First-principles data

At the rSCAN level, B3 BeSe shows a computed smallest direct gap of 5.011 eV. Experimentally, it has a smallest direct gap of 5.5 eV (zincblende, direct gap at zone centre).
According to HSE06, CdSn2Zn3O6 in Pmm2, No. 25 has a computed smallest direct gap of 0.952 eV.
According to GW (G0W0 from PBE), Ge2STe in Cm (-2.25% biaxial strain in the (100) plane, other dimensions held) (remark: doubtful: the step to a band edge, which was taken from another method's bands, may not hold here) has a computed smallest direct gap of 0.333 eV.
According to HSE06@PBE, an isolated sheet of Sn3PbO4 (uniaxial strain εyy = +0.8%, y in-plane and ⊥ shortest lattice vector) has a computed smallest direct gap of 3.719 eV.
According to HSEsol, CaMgFeH6 in F-43m, No. 216 (-0.75% biaxial strain parallel to (110)) has a computed smallest direct gap of 3.919 eV.
At the HSE06 level, a sheet of TiSn2Se6 (remark: doubtful: the result may owe much to the strain of another method's geometry) shows a computed smallest direct gap of 1.124 eV.
At the HSE06@PBE level, AlIn2GaAs4 in P-42m, No. 111 shows a computed smallest direct gap of 0.974 eV.
At the PBEsol level, KBiTi2O6 in P4/mmm (at 2.5 GPa) shows a computed smallest direct gap of 2.296 eV. Experimentally, K0.5Bi0.5TiO3 (alloy, P4mm) at ambient pressure has an optical gap of 3.01 eV (ceramic, direct-gap Tauc plot, UV-visible Tauc plot).
At the r2SCAN level, LiSbTi2S6 in R3, No. 146 (uniaxial [0001] strain of -0.75%) shows a computed smallest direct gap of 0.809 eV.
At the r2SCAN level, Pb3Zr2SnO9 in P4/mmm, No. 123 (under an applied pressure of 3 GPa) shows a computed smallest direct gap of 2.964 eV.
At the PBEsol level, beta-Si3N4 (uniaxial [0001] strain of +1%) shows a computed smallest direct gap of 4.237 eV. In the lab, unstrained Si3N4 (c (cubic), Fd-3m) shows a band gap of 4.8 eV.
According to PBE, KLaSn2O6 in Fm-3m has a computed smallest direct gap of 1.074 eV.
According to vdW-DF2, ordered GeS0.25Se0.75 in Pm, No. 6 has a computed smallest direct gap of 1.240 eV.
According to HSE06@PBE, ZrSe2 in P42/nmc, No. 137 has a computed smallest direct gap of 1.464 eV. Measurements on ZrSe2 (P-3m1) find a smallest direct gap of 1.61 eV.
At the HSE06 level, Sc2GaAlO6 in R3 shows a computed smallest direct gap of 6.482 eV.
According to PW91, ordered Cs0.5Na0.5F in R-3m, No. 166 has a computed smallest direct gap of 5.526 eV.